{"formula": "zinc metasilicate (ZnSiO3)", "sg": "C2/m", "case": "ε_[010] = -2.25%, uniaxial", "xc": "PBEsol", "theoretical band gap [eV]": 2.80}
{"formula": "Zr2ScKO6", "sg": "Amm2", "xc": "PBEsol", "theoretical smallest direct gap [eV]": 3.753}
{"formula": "Cs2ZnBr4", "sg": "Pnma", "case": "+0.5% uniaxial strain along [010]", "xc": "r2SCAN", "hole mass (harmonic mean over directions) [m_e]": 1.130}
{"formula": "ordered HgS0.5Se0.5", "sg": "Pmn21", "xc": "PET-OMat-S (machine-learned potential)", "volume [Å³ per atom]": 28.9}
{"formula": "h-scandium nitride", "sg": "P63/mmc", "case": "starting from the wurtzite structure", "xc": "MACE-MPA-0 (machine-learned potential)", "volume [Å³ per atom]": 13.4, "experimental value": "ScN (Fm-3m): volume = 10.94 Å³/atom (diffraction)"}
{"formula": "Hf3Se5Te", "sg": "P3m1", "xc": "PBE+D3(BJ)", "energy of formation [eV per atom]": -1.25}
{"formula": "copper gallium diselenide (CuGaSe2)", "sg": "Cm", "xc": "PBE", "volume [Å³ per atom]": 23.7, "experimental value": "CuGaSe2 (I-42d): volume = 21.76 Å³/atom (293 K, diffraction)"}
{"formula": "PdNi2Co", "sg": "Cmmm", "xc": "EAM (force field)", "bulk modulus [GPa]": 161}
{"formula": "PtCoSi2", "sg": "P4/mmm", "xc": "PET-OMat-S (machine-learned potential)", "remark": "doubtful: it relaxed to a cell whose proportions differ from the given one's by over 8%", "energy of formation [eV per atom]": -0.26}
{"formula": "Zn4SSe2Te", "sg": "Cm", "xc": "PET-OMAD-S (machine-learned potential)", "remark": "without LO-TO splitting", "top optical phonon [cm⁻¹]": 299}
{"formula": "Al2InScO6", "sg": "R3", "xc": "PBE", "mean electron mass [electron masses]": 0.42}
{"formula": "L12-ordered AuFe3", "xc": "WC", "elastic constant C12 [GPa]": 175.5, "elastic constant C44 [GPa]": 101.4, "largest spin moment on one atom [μB]": 2.670, "Poisson's ratio (Hill average)": 0.369, "longitudinal speed of sound in a polycrystal [km/s]": 4.737, "transverse speed of sound in a polycrystal [km/s]": 2.157}
{"formula": "ZnSn2O3", "sg": "Cmm2", "xc": "r2SCAN", "energy of formation [eV per atom]": -1.32}
{"formula": "TiHfSr3O7", "sg": "I4mm", "xc": "PBEsol", "mean electron mass [electron masses]": 0.65}
{"formula": "MoTe2", "case": "sheet", "xc": "PBEsol", "electron affinity [eV]": 3.71}
{"formula": "ordered Si0.5Ge2.5P4", "sg": "Pm", "xc": "PET-MAD-S 1.6 (machine-learned potential)", "energy of formation [eV per atom]": 0.20}